| formula | space group | system | theory | remark | high-frequency dielectric constant | observed |
|---|---|---|---|---|---|---|
| tetragonal KN$_3$ | - | - | r2SCAN+D3 | - | 2.51 | electronic permittivity = 2.3 |
| t-ZrO$_2$ | - | on the r2SCAN structure | r2SCAN with independent particles and HSE06's gap | - | 4.66 | electronic permittivity = 4.9 (tetragonal, average over directions) |
| 2H-SnS2 | P-3m1 | - | PBE0 | - | 5.18 | electronic permittivity = 5.7 (along c) |
| inverse perovskite LiBaF$_3$ | - | - | revPBE | - | 2.53 | - |
| aragonite CaCO$_3$ | Pnma | on the r2SCAN structure | r2SCAN with independent particles and G0W0's gap | - | 2.58 | CaCO3 (R-3c): electronic permittivity = 2.17 (along c, infrared reflectance) |
| Nd2Ti2O7 | P21 | - | PBE+D3 | - | 5.51 | - |
| 1:2 ordered perovskite Ba$_3$MgTa$_2$O$_9$ | - | - | DFT-r2SCAN | - | 4.25 | - |
| CdCl2-type NiCl$_2$ | - | - | B3LYP | it relaxed far from the starting structure | 2.61 | - |
| Pb5(PO4)3Cl | P63/m | - | HSE06+D3 | - | 3.97 | - |
| Ba$_2$TiGe$_2$O$_8$ | Cmm2 | - | DFT-HSE06 | - | 3.09 | - |
| pyrite FeS$_2$ | Pa$\bar{3}$ | - | DFT-HSE06 | - | 9.58 | electronic permittivity = 21.32 (infrared reflectivity oscillator fit) |
| α-GaN | - | - | B3LYP | - | 5.19 | electronic permittivity = 5.35 |
| alpha-SnS | - | - | DFT-HSE06 | - | 11.1 | electronic permittivity = 19 (single crystal, along b, 300 K, oscillator fit to polarised far-infrared reflectivity) |
| zinc-blende GaAs | F-43m | on the r2SCAN+rVV10 structure | DFT-r2SCAN | - | 11.5 | electronic permittivity = 11.1 (300 K) |
| cubic SrTiO$_3$ | Pm$\bar{3}$m | - | DFT-PBEsol | - | 6.31 | electronic permittivity = 6.1 (from refractive index squared) |
| yttrium iron garnet (Y$_3$Fe$_5$O$_{12}$) | - | - | DFT-PBEsol | - | 10.9 | electronic permittivity = 4.84 (garnet) |